Computed values

Calculations on MgSnPAs [Cc] with DFT-PBEsol yield a volume of 26.1 Å³/atom. Calculations on the (11-20) surface of Mg2Ni3In [P63/mmc] (7.6 Å film) with DFT-HSE06 (remark: doubtful: it includes the strain energy of another functional's geometry) yield an E_surf of 1.26 J m-2. Calculations on BaMgLa2O5 [Immm] with DFT-r2SCAN yield a ΔEf of -3.38 eV atom⁻¹. With r²SCAN+D3(BJ), we obtain for KOsOBr4 [C2/m] a calculated VBM–CBM gap of 0.00 eV. With DFT-r2SCAN, we obtain for Mg2STe (110) [I-42d] (4.3 Å film) an E_surf of 0.40 J m-2. Calculations on V substituting for Ag in Ag2O3 [Fdd2] (1 in 12) with DFT-PBEsol yield a ΔE_sub of -6.96 eV. With DFT-HSE06, we obtain for a free-standing 2D crystal of molybdenum(IV) telluride [P-6m2] (4 layers) a calculated minimum direct energy gap of 1.466 eV and a hole effective mass (harmonic mean over directions) of 0.556 m₀. Experimentally, bulk MoTe2 (P63/mmc) has a smallest direct gap of 1.06 eV (spectroscopic ellipsometry). With DFT-HSE06, we obtain for Hf4CoAg (101) [P4/mmm] (9.1 Å film) a calculated VBM–CBM gap of 0.00 eV. Calculations on Mn2InTaO6 [R3] with DFT-HSE06 yield a calculated largest energy gap near the Fermi level of 3.705 eV, a calculated E_gap (HOMO-LUMO) of 3.705 eV and a largest atomic spin magnetic moment of 4.393 μB. Calculations on Pd substituting for Ge in α-cristobalite GeO2 [P41212] (1 in 8) with DFT-PBEsol yield a net spin magnetization integrated over the cell of 2 μB and a largest atomic spin magnetic moment of 0.691 μB. With DFT-HSE06, we obtain for MgBeZnTe3 (11-20) [P3m1] (6.4 Å film) a calculated VBM–CBM gap of 2.48 eV. With mBEEF, we obtain for the Pb_Al defect (14-fold site) in LaCr4Al8 [C2/m] (1 in 16) (remark: doubtful: it includes the strain energy of another functional's geometry) a ΔE_sub of -0.96 eV. With DFT-PBEsol, we obtain for Rh4NiZnIn2 [P4/mmm] an elastic tensor component C13 of 170.4 GPa, an elastic tensor component C33 of 239.8 GPa, an elastic tensor component C44 of 104.3 GPa, a largest atomic spin magnetic moment of 0.895 μB and a Poisson's ratio (Voigt–Reuss–Hill average) of 0.346. With AM05, we obtain for the Ga_Ir defect in B2 IrAl [Pm-3m] (1 in 16) (remark: doubtful: it includes the strain energy of another functional's geometry) a ΔE_sub of 2.50 eV. With DFT-HSE06, we obtain for the neutral Pd_Mg defect in MgPd2Cu [P4/mmm] (32-atom cell, from the pure elements) (remark: doubtful: it includes the strain energy of another functional's geometry) an E_f of 1.71 eV. With r²SCAN+SOC, we obtain for Ag3Zn3Ga2 [C2/m] (remark: doubtful: it includes the strain energy of another functional's geometry) a ΔEf of 0.02 eV atom⁻¹. With DFT-r2SCAN, we obtain for K2AlGaSe4 [C2] a hole effective mass (harmonic mean over directions) of 1.226 m₀, a VRH shear modulus G of 8.72 GPa, a Young's modulus (Voigt–Reuss–Hill average) of 22.28 GPa, a maximum phonon frequency at Γ (simulation cell) of 388.4 cm-1, an E_mix (ref. KGaSe2 and KAlSe2, both C2/c) of 2.529 meV atom⁻¹ and a Poisson's ratio (Voigt–Reuss–Hill average) of 0.278. With DFT-r2SCAN, we obtain for Au2SnBi [Pmmn] a ΔEf of -0.07 eV atom⁻¹. Calculations on the (001) surface of AgZn4 [I4/mmm] (9.6 Å film) with DFT-PBEsol (remark: doubtful) yield an electronic density of states near the Fermi level (within about 0.2 eV) of 0.419 states/eV per atom. With DFT-r2SCAN, we obtain for the neutral Ni_i defect in Rb2NiBr4Cl2 [I4/mmm] (36-atom cell) a maximum host-atom displacement of 0.464 Å. Calculations on the neutral Ti_Pt defect (site 1 of 2) in TiSnPt2Se8 [P3m1] (36-atom cell) with BEEF-vdW yield an electronic density of states near the Fermi level (within about 0.4 eV) of 0.313 states/eV per atom. Calculations on the neutral V_Sn defect (next to 3 Ge and 1 Sn) in Sn3GeSi8 [P3m1] (48-atom cell, from the pure elements) with DFT (LDA) (remark: doubtful: it includes the strain energy of another functional's geometry) yield an E_f of 2.37 eV. Calculations on anticotunnite caesium sulphide (110) (13.5 Å film) with DFT (LDA) yield an EA of 1.39 eV. With PET-OMAD-S (machine-learned potential), we obtain for Mg2Zn3S3Te2 [R3m] a volume of 24.1 Å³/atom. With PBEsol+DMFT, we obtain for a (100) slab of Rh6CoPt2 (about 11 Å thick (on the ordered crystal's own axes), with Ir for the outermost Rh) a largest paramagnetic-state d-shell local moment at long times of 1.077 μB, a max. instantaneous d moment of 1.750 μB and a quasiparticle mass enhancement of 1.462. Calculations on Cu3Au-type TiPt3 with r²SCAN+SOC yield an electronic density of states near the Fermi level (within about 0.4 eV) of 0.647 states/eV per atom. With DFT-r2SCAN, we obtain for Sr2FeO3 (001) [Immm] (12.4 Å film) an E_surf of 0.72 J m-2. Calculations on UV2O6 (11-20) [P-31m] (9.9 Å film) with DFT-PBEsol (remark: doubtful) yield a work function Φ of 4.45 eV. Calculations on the Co_Si defect in modified spinel zinc orthosilicate (1 in 4) with HSEsol yield a calculated E_gap (HOMO-LUMO) of 1.615 eV, a net spin magnetization integrated over the cell of 5 μB and a largest atomic spin magnetic moment of 3.170 μB. With DFT (LDA), we obtain for CaYO4 (010) [Cm] (3.7 Å film) (remark: doubtful: it includes the strain energy of another functional's geometry) an E_surf of 1.21 J m-2. With HISS+SOC, we obtain for CsGaH4 (100) [Pnma] (9.9 Å film) (remark: doubtful: it includes the strain energy of another functional's geometry) an E_surf of 0.12 J m-2. With DFT-HSE06, we obtain for Ba4Rh2AgAuN2 [I4/mmm] a B0 of 61 GPa.